As measured, unstrained FeSi (cubic B20, P213) has a highest zone-centre phonon of 454 cm⁻¹ (single crystal, 4 K, far-infrared reflectivity). Within LDA, FeSi [Pm-3m] (-1% biaxial strain in the (110) plane) (remark: without LO-TO splitting) is found to have a highest phonon wavenumber at q = 0 (without LO–TO splitting) of 365 cm^-1.

ordered In0.25Al0.75P0.5Sb0.5 [No. 8] (-2% biaxial strain in the (001) plane) was studied in r2SCAN (remark: without LO-TO splitting), where its highest phonon wavenumber at q = 0 (without LO–TO splitting) equals 443 cm^-1.

ordered In0.5Ga0.5As0.5P0.5 [No. 160] was studied in vdW-DF-cx (remark: doubtful: it includes the strain energy of another functional's geometry), where its formation enthalpy equals -0.09 eV per atom.

ordered AlP0.5Sb0.5 [No. 8] was studied in HISS, where its mean atomic volume equals 24.3 Å³/atom.

Y2HfO5 [No. 63] was studied in PET-MAD-S 1.6 (machine-learned potential), where its mean atomic volume equals 15.5 Å³/atom.

Within PBEsol, La2PtZnN [No. 123] is found to have a softest optical mode frequency at q = 0 (negative if unstable) of 23.06 cm^-1.

Within HSE06, Ti2WNi [No. 225] (+1% uniaxial strain along [001]) (remark: without LO-TO splitting) is found to have a highest phonon wavenumber at q = 0 (without LO–TO splitting) of 284 cm^-1.

Within r2SCAN, 2H-CuAlO2 (+2% biaxial strain in the (11-20) plane) is found to have an out-of-plane strain ε⊥ for the (11-20) orientation of -0.970 %.

GaGe2Sb [No. 122] (at 1.5 GPa) was studied in PBEsol, where its mean atomic volume equals 25.2 Å³/atom.

Within r2SCAN, WMoSn [No. 139] (+1% biaxial strain in the (001) plane) is found to have a density of electronic states g(E) within roughly 0.2 eV on either side of the Fermi level of 0.308 states/eV per atom, a strain energy per atom of 3.953 meV atom⁻¹ and an average in-plane stress (σxx + σyy)/2 (tensile > 0) of 3.381 GPa.

Within r2SCAN, epsilon-Mn4N is found to have a softest optical mode frequency at q = 0 (negative if unstable) of 188.6 cm^-1.

Measurements on ZnGeN2 (Pna21) find a band gap of 3.4 eV (direct). Within HSE06+D3(BJ), ZnGeN2 [R3m] is found to have a computed energy gap of 0.57 eV.

Within HSE06, CaScCu2Al2 [P-3m1] is found to have a mean atomic volume of 19.6 Å³/atom.

Within BEEF-vdW, Ta3Cu2 [I4/mmm] is found to have an elastic tensor component C33 of 267.2 GPa, an elastic tensor component C44 of 75.15 GPa, a Voigt-Reuss-Hill Poisson ratio ν_VRH of 0.333, a polycrystalline P-wave velocity of 4.341 km s⁻¹, a vt (polycrystal) of 2.174 km s⁻¹ and a θD from elastic constants of 287.8 K.

Sn2S5 [No. 12] was studied in DD-r²SCANH+SOC, where its computed smallest valence-to-conduction band gap at the same k-point equals 1.855 eV.

YRh2B2 [No. 70] was studied in PET-OMAD-S (machine-learned potential) (remark: without LO-TO splitting), where its highest phonon wavenumber at q = 0 (without LO–TO splitting) equals 794 cm^-1.

As measured, Cs2PtBr6 (Fm-3m) has an optical gap of 1.88 eV (powder). Within r²SCAN+rVV10, vacancy-ordered double perovskite Cs2PtBr6 is found to have a computed energy gap of 1.55 eV.

CrIr3 [No. 221] (+0.75% biaxial strain in the (110) plane) was studied in PET-OMat-S (machine-learned potential), where its softest optical mode frequency at q = 0 (negative if unstable) equals 105.4 cm^-1.

Hf3Ge3N8 [No. 166] (+1.5% biaxial strain in the (11-20) plane) was studied in r2SCAN, where its static dielectric constant equals 26.6.

LaRh3Ga2 [P6/mmm] was studied in LDA (VWN) (remark: doubtful), where its density of electronic states g(E) within roughly 0.2 eV on either side of the Fermi level equals 0.581 states/eV per atom.

GaAl2N2As [No. 119] was studied in PBEsol, where its softest optical mode frequency at q = 0 (negative if unstable) equals 116.9 cm^-1, its ρab (phonon-limited, 300 K) equals 37.75 μΩ-cm, its c-axis electron-phonon resistivity at 300 K equals 494.2 μΩ-cm, its electron-phonon coupling constant λ equals 0.319 and its electron mean free path (EMFP) at 300 K equals 8.210 nm.

Cd2TiSe2S2 [No. 42] (on the lattice of Cd2SnSe2S2) was studied in r2SCAN, where its avg. NN distance rNN equals 2.394 Å and its average distance from the Ti site to its 4 nearest neighbors equals 2.339 Å.

Ga3Pt2 [No. 164] was studied in MS-B86bl, where its formation enthalpy equals -0.65 eV per atom.

Within PBEsol, CsRbO2Cl [No. 8] is found to have a softest optical mode frequency at q = 0 (negative if unstable) of 38.26 cm^-1.

Within r²SCAN-L, Ba2Lu2O5 [No. 123] (at 8 GPa) is found to have a mean atomic volume of 16.1 Å³/atom.

In the lab, unstrained W (Pm-3n) shows a volume of 16.42 Å³/atom (diffraction). beta-W (-2.4% biaxial strain in the (110) plane) was studied in HSE06, where its mean atomic volume equals 15.6 Å³/atom.

As measured, unstrained VO2 (low-temperature phase, P21/c) has a highest zone-centre phonon of 710 cm⁻¹ (infrared-active, E perpendicular to a_m, infrared spectroscopy). paramontroseite VO2 (+2.4% biaxial strain in the (010) plane) was studied in PBEsol (remark: without LO-TO splitting), where its highest phonon wavenumber at q = 0 (without LO–TO splitting) equals 622 cm^-1.

Within r²SCAN-L, ordered Sn0.375Si0.125Ge0.5 [No. 160] is found to have a mean atomic volume of 27.1 Å³/atom.

Within PBEsol, ordered In0.2Ga0.8P0.2Sb0.8 [No. 82] is found to have a mean atomic volume of 27.6 Å³/atom.

TiFe5 [No. 65] was studied in PBEsol+DMFT, where its maximum long-time d-shell magnetic moment in the paramagnetic phase equals 1.938 μ_B and its largest instantaneous d-shell magnetic moment equals 2.418 μ_B.

SrCuSn [No. 194] was studied in r2SCAN, where its softest optical mode frequency at q = 0 (negative if unstable) equals 55.85 cm^-1.

Within PBEsol, BaPO3 [No. 12] (remark: doubtful: it relaxed to a cell whose proportions differ from the given one's by over 8%; without LO-TO splitting) is found to have a highest phonon wavenumber at q = 0 (without LO–TO splitting) of 697 cm^-1.